Computed values

According to LDA (VWN), Mn₂FeCo (P4/mmm) has a total magnetic moment per atom of 1.71 μB per atom. At the MACE-MPA-0 (machine-learned potential) level, Ba₄GeSeTe₄ (R3m) shows a lowest zone-center optical phonon frequency (negative if imaginary) of -76.93 1/cm. According to PET-MAD-S 1.6 (machine-learned potential), GaAl2NP2 (P3m1) has a ΔE_f of -0.58 eV per atom. According to DFT (PBE), MoReS2Se2 (P3m1) (at 1.5 GPa) has a N(E) within ~0.2 eV of E_F of 0.446 states/eV per atom. At the DFT-LDA level, a 2D form of MoTe₂ (uniaxial ΔL/L_0 = +3% along the in-plane direction orthogonal to a shortest lattice vector) shows an EA of 4.05 eV. According to HSE06 hybrid DFT, Nb₂WMoO₈ (C2/m) has a calculated E_gap of 0.00 eV. According to PET-OMat-S (machine-learned potential), hexagonal Na₃Sb ([1-100] axis strained uniaxially by +2%) has a volume of 30.3 Å³ per atom. Experiment gives unstrained Na3Sb (P63/mmc) a volume of 29.48 Å³/atom (diffraction). At the MACE-MPA-0 (machine-learned potential) level, RhCd₂ (P4/mmm) ((001)-plane biaxial strain: -0.8%) (remark: without LO-TO splitting) shows a highest optical phonon frequency at Γ of 198 1/cm.